Calculated properties

crystal  symmetry  system  functional  remark  result  experimental value
orthorhombic Ti2Ni7  Fmmm  -  r2SCAN+rVV10  -  volume 11.5 Å³ per atom  -
tetragonal MoPt3Cu2  P4/mmm  +1% (001) biaxial strain  r2SCAN  -  density of states within about 0.2 eV of the Fermi level 0.587 states/eV per atom; energy relative to the unstrained cell 2.322 meV/atom; mean in-plane stress, positive in tension 2.339 GPa  -
tetragonal Rb2AgF5  P4/mmm  ε_[100] = -1%, uniaxial  r2SCAN  -  density of states within about 0.2 eV of the Fermi level 0.640 states/eV per atom; energy relative to the unstrained cell 0.410 meV/atom; uniaxial stress, positive in tension -0.332 GPa  -
K2Li2RhO4  C2/m  -  PBEsol  -  lattice constant a 11.64 Å; lattice constant b 3.238 Å; lattice constant c 5.927 Å; density 4.066 g/cm³; mean distance to the nearest neighbour 2.052 Å; β of the conventional cell 108.7 °  -
CoPd2PtS6  R-3  -  PBEsol  -  volume 16.6 Å³ per atom  -
tetragonal MoAl4  I4/m  -  HSE06  -  density of states within about 0.2 eV of the Fermi level 0.390 states/eV per atom  -
trigonal VTi2Si3C6  P3m1  pressurized to 6 GPa  TASK  -  density of states within about 0.4 eV of the Fermi level 0.256 states/eV per atom  -
hexagonal FeCo4Pt  P6/mmm  shear strain of +4.5% between the [0001] and [11-20] directions  optB88-vdW  -  net magnetic moment 1.62 μB per atom  -
FeCo2Ga  Fm-3m  at 3 GPa  BEEF-vdW  -  calculated band gap 0.00 eV  FeCo2Ga (Fm-3m) at ambient pressure: band gap = 0 eV (metallic, no gap)
triclinic C18H12CuS12  P-1  -  HSE06+D3(BJ)  -  density of states within about 0.4 eV of the Fermi level 0.110 states/eV per atom  -
orthorhombic NaGaSTe  Ima2  pressurized to 4.5 GPa  HISS+SOC  -  calculated band gap 2.24 eV  -
cubic TiV15  Pm-3m  using the TiNb15 cell parameters  r2SCAN  doubtful  density of states within about 0.4 eV of the Fermi level 1.331 states/eV per atom; spin polarisation near the Fermi level 12.17 %; largest spin moment on one atom 2.363 μB  -
monoclinic Zr2Fe2Cu  C2/c  -  r2SCAN  -  mean distance from the Fe site to its 10 nearest neighbours 2.647 Å  -
orthorhombic TiFe2Si3  Cmmm  -  PBEsol  -  density 4.915 g/cm³; mean distance to the nearest neighbour 2.380 Å; lattice constant a 5.213 Å; lattice constant b 8.182 Å; lattice constant c 3.862 Å; mean distance from the Ti site to its 10 nearest neighbours 2.518 Å  -
orthorhombic Ni3Sn  Pmmn  -  MACE-MPA-0 (machine-learned potential)  -  formation energy -0.17 eV per atom  Ni3Sn (LT, P63/mmc): formation enthalpy = -93.8 kJ/mol (298 K)
tetragonal Ru2CoPt4Ag  P4/mmm  -  HSE06  doubtful  volume 15.1 Å³ per atom  -
KTlZn2P2  P-3m1  -  LDA  -  hole mass (harmonic mean over directions) 0.197 m_e  -
Bi2Ge3O9  P63/m  -3.6% biaxial strain in the (11-20) plane  r2SCAN+D3(BJ)  doubtful  mean electron effective mass 0.87 electron masses  -
monoclinic C14H20CuF12N2O2  P2/c  pressurized to 1.5 GPa  rev-vdW-DF2+U  -  calculated band gap 2.29 eV  -
hexagonal Y5Ge3  P6_3/mcm  pressurized to 1.5 GPa  PBEsol  -  density of states within about 0.4 eV of the Fermi level 0.638 states/eV per atom  -
ZrSn3S5Te3  P3m1  -  HSE06+D3(BJ)  doubtful: it includes the strain energy of another functional's geometry  formation energy -0.62 eV per atom  -
orthorhombic TiSn2  Fddd  -  PBEsol  -  elastic Debye temperature 274.2 K  -
GaAl2Sb3  P63mc  -  MS-B86bl  -  calculated band gap 0.49 eV  -
hexagonal Co4PdCu  P-6  ε_[11-20] = +1.6%, uniaxial  HSE06  -  calculated band gap 0.00 eV  -
orthorhombic Mg3ZnO4  Cmmm  -  PET-OMat-S (machine-learned potential)  -  shear modulus (Hill average) 97.23 GPa; Young's modulus (Hill average) 240.4 GPa; Poisson's ratio (Hill average) 0.236; longitudinal speed of sound in a polycrystal 8.098 km/s; transverse speed of sound in a polycrystal 4.760 km/s; elastic Debye temperature 734.4 K  -
L12 TiPd3  Pm-3m  +2.4% (111) biaxial strain, out-of-plane dimension fixed  mBEEF  doubtful: the average over energy may be far from the value at the Fermi level itself, and can even change the other way  density of states within about 0.2 eV of the Fermi level 0.457 states/eV per atom; mean Fermi velocity 2.339 10⁵ m/s  -
monoclinic HfZr2O  C2  pressurized to 6 GPa  r2SCAN  -  longest distance from Zr to its first shell of neighbours 2.263 Å; change in volume -3.700 %  -
In5AlP3Sb3  Amm2  +2.4% uniaxial strain along [010]  PBEsol  -  volume 23.8 Å³ per atom  -
orthorhombic BaSn3S4  Cmmm  using the BaPb3S4 cell parameters  HSEsol  -  calculated band gap 0.52 eV  -
rhombohedral Hf3Ru4Zn  R-3m  +2% (0001) biaxial strain  r2SCAN+D3(BJ)-ATM  -  density of states within about 0.2 eV of the Fermi level 0.435 states/eV per atom; energy relative to the unstrained cell 13.55 meV/atom; mean in-plane stress, positive in tension 6.777 GPa  -
trigonal Ca3Ga3Sn2VO14  P321  -  r2SCAN  -  formation energy -2.34 eV per atom  -
trigonal Sn3S4Te2  P3m1  +2% (0001) biaxial strain, out-of-plane dimension fixed  HSE06+D3(BJ)  -  calculated band gap 0.00 eV  -